Calculated properties

Calculations on ordered Hg0.5Zn0.5S0.5Te0.5 in Cm with GGA-PBE yield a lattice constant a of 7.365 Å, a lattice constant b of 4.264 Å, a lattice constant c of 14.50 Å, a density of 6.299 g/cm³, a mean distance to the nearest neighbour of 2.569 Å and a mean distance from S to its 4 nearest neighbours of 2.515 Å.

As measured, MgTi2O5 (Cmcm) has a = 3.745, b = 9.749, c = 9.991 Å (powder XRD, on the paper's own axes) and a density of 3.58 g/cm³. Calculations on pseudobrookite MgTi2O5 with r²SCAN yield a lattice constant a of 3.738 Å, a lattice constant b of 9.728 Å, a lattice constant c of 10.00 Å, a density of 3.652 g/cm³, a mean distance to the nearest neighbour of 1.891 Å and a shortest distance between two atoms of 1.811 Å.

Calculations on Ga2AlP3 in Cm with GGA-PBE yield a lattice constant a of 6.743 Å, a lattice constant b of 11.68 Å and a lattice constant c of 3.895 Å.

In the lab, TiO2 (phase not stated) shows a density of 4.1 g/cm³. Calculations on TiO2 in Pnma with GGA-PBEsol yield a lattice constant a of 5.911 Å, a lattice constant b of 3.718 Å, a lattice constant c of 9.033 Å, a density of 2.672 g/cm³, a mean distance to the nearest neighbour of 1.825 Å and a shortest distance between two atoms of 1.770 Å.

With GGA-PBEsol, we obtain for In substituting for Ge in GeSi3C3Sn in P3m1 (1 in 4) a lattice constant a of 3.286 Å, a lattice constant c of 11.95 Å, a mean distance from the doped site to its 3 nearest neighbours of 2.733 Å and a change in volume per atom of 0.343 %.

With GGA-PBEsol, we obtain for Ge5Si in Cm a lattice constant a of 6.907 Å, a lattice constant b of 11.97 Å and a lattice constant c of 3.993 Å.

Calculations on substitutional gallium on the cadmium site in otavite (CdCO3) (16.7% Ga) with GGA-PBE yield a lattice constant a of 4.965 Å, a lattice constant c of 16.65 Å, a mean distance from the doped site to its 6 nearest neighbours of 2.087 Å and a change in volume per atom of -1.845 %.

Calculations on substitutional carbon on the silicon site (next to 1 Co, 6 Ni and 6 Si) in CoNi3Si4 in R3 (1 in 16) with GGA-PBE yield a lattice constant a of 6.333 Å, a lattice constant c of 7.701 Å, a mean distance from the doped site to its 13 nearest neighbours of 2.542 Å and a change in volume per atom of -1.238 %.